Simulation summary

* GaK2NaP2 (Ibam): PBE+D4 (remark: doubtful) hole mass (harmonic mean over directions) 0.523 m_e
* ordered W0.75Mo0.25C (Amm2), +0.75% uniaxial strain parallel to [100]: PBE volume 10.5 Å³ per atom
* AsBr3Ca3 (Pm-3m), constrained to the Ca3AsCl3 lattice: LDA bulk modulus 60 GPa
* ordered Zr0.5Hf0.5SeTe, ultrathin sheet, constrained to the ZrTiSe2Te2 lattice: LDA (remark: doubtful) work function 4.92 eV
* AlGa2P2Sb (Imm2): r2SCAN mean electron effective mass 0.23 electron masses
* ordered Zn0.5Hg0.5S0.5Se0.5 (R3m): HSE06 calculated band gap 1.28 eV
* KLaO2 (R-3m), under 10 GPa: PBEsol volume 19.4 Å³ per atom [expt.: KLaO2 (R-3m) at ambient pressure: volume 18.49 Å³/atom (diffraction)]
* PdMn2O4 (Pbam): PBE+U formation energy -1.56 eV per atom
* TlSe-type InS2Tl (I4/mcm), [001]–[100] shear strain: +4.5%: r2SCAN mean distance to the nearest neighbour 2.693 Å, shortest distance from S to its first shell of neighbours 2.494 Å, longest distance from S to its first shell of neighbours 2.504 Å
* ClPZr (P3m1), +2.4% equibiaxial strain in (0001): r²SCAN+rVV10 energy relative to the unstrained cell 10.10 meV/atom, mean in-plane stress, positive in tension 2.808 GPa
* Ag2Cu2Al (Immm), -1.2% biaxial strain in the (100) plane: PBE density of states within about 0.2 eV of the Fermi level 0.282 states/eV per atom, energy relative to the unstrained cell 1.948 meV/atom, mean in-plane stress, positive in tension -1.654 GPa
* Al2GaN3 (P3m1), +1% equibiaxial strain in (0001): PBE0@PBE calculated band gap 4.70 eV [expt.: Al2GaN3 (alloy, P63mc): band gap 4.87 eV (film, optical transmittance and reflectance)]